Calculated properties

SnSi4C5 (I-4m2), Sb substituting for Sn, 1 in 5 | PBE+D3 | theoretical widest DOS gap near the Fermi level E_F: 1.108 eV | theoretical energy of the lowest unoccupied state relative to the highest occupied state: 0.000 eV
orthorhombic SrTe2O6 (Cmcm) | r²SCAN+D4 | m_e*: 1.16 m_0
orthorhombic GaAl3N4 (Pmn21), (100) face, 7.8 Å thick film | PBE0@PBE | valence band maximum below the vacuum level: 6.99 eV
tetragonal NiCuAl (I4mm), (110) face, 8.2 Å thick film | MACE-MPA-0 (machine-learned potential) | specific surface energy: 1.40 J/m²
orthorhombic Sn2MgO3 (Cmme) | LDA | density of states within about 0.4 eV of the Fermi energy: 0.061 states/eV per atom
tetragonal CdSc2Se4 (P-42m) | PBE | average ε_∞: 6.061 | zero-frequency electronic refractive index (directional average): 2.462
trigonal In2AlP2As (P3m1) | HSEsol | theoretical energy band gap: 1.44 eV
Fe2SbAsS2 (P21) | PBEsol | mass density: 6.884 g cm⁻³ | mean NN distance: 2.256 Å | lattice constant a: 5.823 Å | b lattice parameter: 5.732 Å | c-axis length: 5.824 Å | lattice parameter β (conventional cell): 112.4 °
In3GaTeSe3 (P3m1), As substituting for Te, 1 in 4 | rev-vdW-DF2 (remark: doubtful) | cell spin magnetic moment: 0.002 μB | maximum local spin moment: 0.000 μB
monoclinic In5P3As2 (Cm), Sb_As center (site 2 of 2), substitution level 1/6 | PBE (remark: doubtful: it includes the strain energy of another functional's geometry) | ΔE_sub: 0.45 eV
Tl2Ga2Se3Te (P3m1), Hg substituting for Tl (next to 3 Se and 1 Tl), 1 in 8 | HSE06 (remark: doubtful) | cell spin magnetic moment: 0.000 μB | maximum local spin moment: 0.000 μB
rhombohedral Y2GeI2 (R-3m) | r²SCAN+D3(BJ)+SOC (remark: doubtful: it includes the strain energy of another functional's geometry) | formation enthalpy: -1.61 eV per atom
orthorhombic silicon(IV) oxide (Pna21), Vac_O⁰ center (site 2 of 2), 24-atom supercell | PBEsol | theoretical widest DOS gap near the Fermi level E_F: 5.518 eV | theoretical energy of the lowest unoccupied state relative to the highest occupied state: 5.518 eV; vs measured: SiO2 (P3221): optical gap = 8.5 eV (the onset of absorption, not the exciton's peak, at 80 K, by optical absorption, on a single crystal)
trigonal NbSSe (P-3m1), freestanding sheet, layer number N = 1 | PBE+D3(BJ) | density of states within about 0.2 eV of the Fermi energy: 0.905 states/eV per atom
rhombohedral Al3InGa4As8 (R3m) | PBEsol | average volume per atom: 23.4 Å³/atom
triclinic WSnTe2Se2 (P-1) | PET-OMAD-S (machine-learned potential) | Hill-averaged shear modulus G_H: 15.04 GPa | E_VRH: 38.16 GPa | maximum phonon frequency at Γ (simulation cell): 214.7 1/cm | Poisson's ratio ν_H in the Hill approximation: 0.269 | polycrystalline longitudinal elastic wave velocity v_l: 2.599 km s⁻¹ | aggregate shear-wave velocity V_S: 1.462 km s⁻¹
cinnabar mercury(II) telluride, (10-10) face, 14.9 Å thick film | HSE06@PBE | CBM depth below vacuum: 4.15 eV; vs measured: HgTe (F-43m): electron affinity = 5.5 eV
tetragonal Mo5As4 (I4/m), (110) face, 6.8 Å thick film | PBE | work function: 4.19 eV
trigonal Cu3Ni3Se5S (P3m1) | PBEsol | average volume per atom: 17.5 Å³/atom
rhombohedral zinc silicon nitride (R3m), (11-20) face, 6.2 Å thick film | PBEsol+D3(BJ) | theoretical smallest direct gap: 1.525 eV
hexagonal WMo3Se8 (P-6m2), Vac_Se⁰ center (site 1 of 4), 36-atom supercell | GFN1-xTB (tight binding) (remark: doubtful: it relaxed to a cell whose proportions differ from the given one's by over 8%) | theoretical widest DOS gap near the Fermi level E_F: 0.497 eV | theoretical energy of the lowest unoccupied state relative to the highest occupied state: 0.497 eV
orthorhombic TaTi3Si4 (Pmmm) | r²SCAN | lattice constant a: 3.578 Å | b lattice parameter: 4.398 Å | c-axis length: 7.537 Å
tetragonal thorium oxide selenide (P4/nmm), (100) face, 4.0 Å thick film | r²SCAN | theoretical energy band gap: 3.21 eV; vs measured: bulk ThOSe (P4/nmm): band gap = 1.65 eV (single crystal, single-crystal optical absorption)
trigonal NaLi2Ga3S3Se3 (P31m) | r²SCAN+D4 (remark: doubtful: it includes the strain energy of another functional's geometry) | mixing enthalpy with respect to P3m1 LiGaSSe and P3m1 NaGaSSe: 11.20 meV/atom